When monoclinic Mn16TeO31 (space group Cm) is calculated with r2SCAN+U (remark: the magnetic order is undecided), the magnetic moment is 1.12 μ_B/atom.
We ran QSGW with the vertex on marcasite-type RuAs2 and found that its Eg (QSGW with vertex corrections) is 0.81 eV and its minimum direct band gap from QSGW with vertex corrections is 1.18 eV. In experiments on RuAs2 (Pnnm), the band gap is 0.69 eV (powder, temperature-dependent resistivity).
We ran DFT-r2SCAN on dolomite-type SrMg(CO3)2 (temperature: 873, phases: crystal) and found that its V_cryst (AIMD, 873 K) is 11.86 Å^3/atom.
When the (110) surface of Sc5Se2 (space group C2/c) is calculated with DFT-r2SCAN, the γ_surf is 1.02 J m-2.
We ran DFT-r2SCAN on monoclinic Ba2Rh2Sn(11-1) (space group C2/c) and found that its γ_surf is 0.56 J m-2.
When β-HfMo2O8 (space group C2/c) is calculated with DFT-HSE06, the minimum direct CB1–CB2 splitting near the CBM (HSE06, up to 5 eV) is 0.28 eV.
When monoclinic InSbSe (space group Pm) is calculated with r2SCAN+rVV10, the rigidity modulus is 11 GPa and the Young's modulus is 28 GPa.
When rhombohedral Fe6CoGe(11-20) (space group R-3m) (slab: large) is calculated with BEEF-vdW, on RPBE's structures, the E_ads(O) from BEEF-vdW is -0.79 eV.
We ran DFT-r2SCAN on orthorhombic K2Ag2GeSe4 (space group Fddd) and found that its volumetric mass density is 4.48 g/cc, its decomposition energy ΔEd (compound minus competing phases) is -18 meV per atom and its cohesive energy is 3.13 eV atom⁻¹. As measured, K2Ag2GeSe4 (orthorhombic) has a density of 4.56 g/cm³ (X-ray density).
When Ca3Si2O7 (space group Ima2) is calculated with DFT-r2SCAN, the atomic volume is 13.3 Å^3/atom. Experimentally, it has a volume of 13.29 Å³/atom (diffraction).
We ran r2SCAN+U on monoclinic Rb2Zn2Mo3O12 (space group P2_1/c) and found that its bulk modulus is 40 GPa.
When orthorhombic In2AsTe3(110) (space group Immm) is calculated with RPBE, the γ_surf is 0.00 J m-2.
We ran DFT-r2SCAN on orthorhombic Sn7VO16(100) (space group Immm) and found that its γ_surf is 1.18 J m-2.
When orthorhombic YCu2Sb2(151) (space group Cmcm) is calculated with DFT-r2SCAN, the γ_surf is 0.77 J m-2.
We ran DFT-HSE06 on rhombohedral DyBi3O6 (space group R-3) (remark: 4f levels left out) and found that its theoretical Eg is 3.49 eV.
We ran DFT-HSE06 on orthorhombic La3BiO7 (space group Cmcm) and found that its theoretical Eg is 2.75 eV.
We ran DFT-r2SCAN on MoMn16Rh15Si16 (space group Cm) (remark: the magnetic order is undecided) and found that its largest atom-resolved magnetic moment is 3.76 Bohr magnetons, its μ_0M_s is 1.04 T, its magnitude of the spin polarization at the Fermi level is 5 % and its energy by which FM order is favored over the best competing order is 2 meV per magnetic atom.
When triclinic Ag16Ga8Al8OSe31 (space group P1) is calculated with HSEsol, the magnetic moment is 0.00 μ_B/atom.
We ran DFT-r2SCAN on monoclinic MgCd7In16Br32(001) (space group C2/m) and found that its γ_surf is 0.11 J m-2.
When orthorhombic TlSr7Mg16O24 (space group Fmmm) is calculated with DFT-r2SCAN, the largest atom-resolved magnetic moment is 0.20 Bohr magnetons, the μ_0M_s is 0.00 T and the energy by which FM order is favored over the best competing order is -1 meV per magnetic atom.
We ran an optimally tuned hybrid (PBE-based, with a spin-orbit correction) on triclinic Ga2AlAsTe3 (space group P1) and found that its theoretical Eg^dir − Eg (optimally tuned hybrid) is 0.15 eV.
When Sb4Te3Se3 (space group Cm) is calculated with DFT-HSE06, the theoretical smallest direct band-gap energy Eg,dir is 0.21 eV.
We ran r2SCAN+rVV10 on trigonal ordered In2Se0.5S2.5 (space group P3m1) and found that its enthalpy of formation is -0.73 eV atom⁻¹.
We ran DFT-r2SCAN on 1T-Li2MnO2 and found that its atomic volume is 9.1 Å^3/atom. When Li2MnO2 (P-3m1) is measured, the volume is 9.38 Å³/atom (diffraction).